Experimentally, unstrained Mn3Ge (Pm-3m) has an ordered moment of 0.87 μB (powder, for Mn, saturation magnetisation per Mn). According to DFT-r2SCAN, L12 Mn3Ge (space group Pm-3m) (+2% biaxial strain in the (001) plane, other dimensions held) has an average DOS within approximately ±0.2 eV of the Fermi level of 0.760 states/eV per atom, an avg. Fermi velocity vF of 3.041 10⁵ m/s, a spin polarisation in the vicinity of the Fermi level of -24.18 %, a maximum spin magnetic moment on a single atom of 3.326 μB, an E_strain of 9.459 meV/atom and an average in-plane stress (tensile positive) of 4.825 GPa.
According to BEEF-vdW, HgSnSr (space group P63mc) (uniaxial strain ∥ [0001]: -1%) has a cell volume per atom of 30.9 A^3/atom.